First-principles data

r2SCAN meta-GGA predicts that InNbS2 [P63/mmc, #194] has an In 5s contribution to N(EF) in states per eV per In atom of 0.038, an In 5p contribution to N(EF) in states per eV per In atom of 0.48, a Nb 4d contribution to N(EF) in states per eV per Nb atom of 0.59 and a S 3p contribution to N(EF) in states per eV per S atom of 0.17.

r2SCAN meta-GGA gives V2Mo2C3 [C2/m] a shear modulus G of 166 GPa, a Young's modulus E of 409 GPa, a ν of 0.23, a density ρ of 7.40 g/cc, a bulk modulus (K) of 250 GPa and a universal anisotropy of 0.19.

HSE06 hybrid DFT predicts that weberite-type Nd3NbO7 [Pnma, #62] (remark: 4f levels left out) has a calculated minimum direct energy gap of 4.48 eV.

r2SCAN+U+rVV10 predicts that CsSrMn2I8 [P-3] has an average atomic basin volume of cesium from Bader analysis of 44.4 Å3, an average atomic basin volume of strontium from Bader analysis of 20.4 Å3, an average atomic basin volume of manganese from Bader analysis of 16.0 Å3 and an average atomic basin volume of iodine from Bader analysis of 52.7 Å3.

r2SCAN meta-GGA predicts that La3Rh2Ag2Si4 [Immm, #71] has a ratio of absorption cross-section to particle volume for a small sphere suspended in water at wavelengths of 400 to 700 nm of 18 μm²/μm³ and a ratio of absorption cross-section to particle volume for a small sphere suspended in water at wavelengths of 700 to 1350 nm of 6.9 μm²/μm³.

r2SCAN meta-GGA predicts that MgPd5Pt2 [Pbam] has a Mg–Pd nearest-neighbor distance of 2.73 Å and a Pd–Pt nearest-neighbor distance of 2.75 Å.

r2SCAN meta-GGA gives Ca3Pt4Al4 [I-43m, #217] a reflectivity at 450 nm of 48 %, a reflectivity at 550 nm of 65 %, a reflectivity at 633 nm of 66 % and a reflectivity at 650 nm of 64 %.

r2SCAN meta-GGA predicts that Ag3PS3 [R3c, #161] has a hole effective mass mh* in the (001) plane of 0.46 m₀ and a hole effective mass along c of 1.2 m₀.

r2SCAN shifted to the HSE06 gap predicts that Ag2MnSnS4 [Pmn21, #31] has a long-wavelength limit of the optical refractive index n∞ of 2.48, an optical dielectric constant of 6.16, an index of refraction n for 589 nm light of 2.74, a static electronic birefringence of 0.075, an optical birefringence at 589 nm of 0.140 and a photon energy at which the direct absorption coefficient reaches 1 μm⁻¹ of 1.78 eV.

HSE06 hybrid DFT gives Rb2PaUS6 [Fm-3m, #225] a calculated energy band gap of 1.65 eV.

r2SCAN meta-GGA predicts that Ti11Co4Pd9 [Cmmm, #65] has an EFG Vzz (Co) of 4.52 ×10²¹ V/m², an asymmetry parameter of the electric field gradient at Co of 0.52, a Co quadrupolar coupling magnitude of 45.9 MHz and a maximum cobalt nuclear quadrupole resonance (NQR) frequency of 9.57 MHz.

r2SCAN meta-GGA gives Mn2TaAl [Fm-3m, #225] a K0 of 112 GPa.

r2SCAN+rVV10 predicts that Sr2CaAl2Sb4 [C2/m] has an Al–Sb nearest-neighbor distance of 2.61 Å, a Ca–Sb nearest-neighbor distance of 3.14 Å and a Sr–Sb nearest-neighbor distance of 3.39 Å.

r2SCAN+rVV10 predicts that InSb2Se3 [P-3m1, #164] has a B/G of 2.84, a longitudinal speed of sound of 2.81 km s⁻¹, a transverse speed of sound of 1.37 km s⁻¹, an average elastic wave velocity vm of 1.54 km s⁻¹, a Debye characteristic temperature of 152 K and a κL,min of 0.34 W m-1 K-1.

r2SCAN+rVV10 predicts that AgIrTe4 [P2/m, #10] has a number of electrons in occupied 5p states per Te atom of 4.2 and a mean energy of the filled tellurium 5p states measured from the Fermi level of -3.41 eV.

r2SCAN meta-GGA predicts that YZr2In [P4/mmm] has an ε2 at 0.5 eV excluding the intraband (Drude) term of 60, an ε2 at 0.75 eV excluding the intraband (Drude) term of 48, an ε2 at 1 eV excluding the intraband (Drude) term of 39, an ε2 at 1.25 eV excluding the intraband (Drude) term of 36, an ε2 at 1.5 eV excluding the intraband (Drude) term of 35 and an ε2 at 2 eV excluding the intraband (Drude) term of 22.

r2SCAN+U gives Na3NpF8 [I4/mmm] an EFG Vzz (F) of 6.62 ×10²¹ V/m² and an asymmetry parameter of the electric field gradient at F of 0.24.

r2SCAN meta-GGA gives Nb6PtSn [Pm-3, #200] an average volume per atom of 17.9 Å³/atom.

r2SCAN meta-GGA predicts that ScZn2In [P4/mmm, #123] has a width of the hyperbolic frequency range of 0.00 eV and an interband ε2 averaged over 800–2500 nm of 25.

r2SCAN meta-GGA gives Y4RuIr [C2/c, #15] a calculated band gap in the presence of spin-orbit coupling of 0.00 eV.

r2SCAN+rVV10 predicts that C6H4F2O [P212121, #19] has an average volume per atom of 9.7 Å³/atom. Experimentally, it has a volume of 10.61 Å³/atom (298 K, diffraction).

r2SCAN meta-GGA gives Mn2VAl [Fm-3m] an unscreened Drude plasma energy of 4.25 eV, a first (lowest) plasmon energy of 16.09 eV, a solar absorptivity of the opaque material of 48 %, a light transmittance τv of a 10 nm layer of 25 % and an interband ε2 averaged over 800–2500 nm of 19.

r2SCAN meta-GGA gives SrAu5Si2 [Immm, #71] a formation energy of -0.36 eV per atom.

r2SCAN+rVV10 gives C10H9ClCuN2O5 [C2/m, #12] a number of electrons in occupied 2p states per C atom of 2.6, an occupied C 2p band center relative to the valence band maximum of -5.55 eV, a number of electrons in occupied 2p states per O atom of 4.8, an occupied O 2p band center relative to the valence band maximum of -4.16 eV, a number of electrons in occupied 3p states per Cl atom of 1.4 and an occupied Cl 3p band center relative to the valence band maximum of -8.84 eV.